When MgPb2SnS4 (magnesium lead tin sulfide) (C2/m, no. 12) is calculated with GGA-PBEsol (remark: doubtful), the average electronic part of the relative permittivity is 14.74 and the n∞ (orientational average) is 3.840. We ran AK13 on Cd3ZnS2Te2 (P3m1) and found that its average electronic part of the relative permittivity is 5.604 and its n∞ (orientational average) is 2.367. When Li2HfF6 (lithium hafnium fluoride) (P-31m, no. 162) is calculated with LDA, the average electronic part of the relative permittivity is 2.328, the n∞ (orientational average) is 1.526 and the double refraction (ne − no) is 0.009. We ran GGA-PBEsol on SrNiCl6 (R-3) (remark: doubtful) and found that its average electronic part of the relative permittivity is 7.170 and its n∞ (orientational average) is 2.678. We ran GGA-PBEsol on ordered MgP0.5As1.5 (Cmc2_1, no. 36) (remark: doubtful) and found that its average electronic part of the relative permittivity is 12.51 and its n∞ (orientational average) is 3.537. We ran HLE16 on Al4Si2SeS (Aem2) (remark: doubtful) and found that its average electronic part of the relative permittivity is 8.164 and its n∞ (orientational average) is 2.857. Measurements on unstrained KAlO2 (Pbca) find a refractive index of 1.603 (at 589 nm). We ran r²SCAN on KAlO2 (potassium aluminum oxide) (Pbca, no. 61) (+1.6% biaxial strain parallel to (001)) and found that its average electronic part of the relative permittivity is 2.577 and its n∞ (orientational average) is 1.605. When TlInS2 (C2/c) is measured, the electronic permittivity is 6.55 (in the basal plane, 300 K, Wemple-DiDomenico fit to the visible and near-infrared index) and the refractive index is 2.58 (at 1100 nm, in the basal plane, 300 K, reflection and transmission). When TlSe-type TlInS2 (I4/mcm) is calculated with GGA-PBEsol (remark: doubtful), the average electronic part of the relative permittivity is 8.383 and the n∞ (orientational average) is 2.895. When GeSiO4 (I41md) is calculated with r2SCAN+D3(BJ)-ATM, the average electronic part of the relative permittivity is 3.599, the n∞ (orientational average) is 1.897 and the double refraction (ne − no) is 0.070. We ran GGA-PBEsol on KHS (Pmc2_1, no. 26) and found that its average electronic part of the relative permittivity is 2.291 and its n∞ (orientational average) is 1.514. We ran GGA-PBEsol on MgZn2O3 (magnesium zinc oxide) (P3m1, no. 156) (remark: doubtful) and found that its average electronic part of the relative permittivity is 4.256 and its n∞ (orientational average) is 2.063.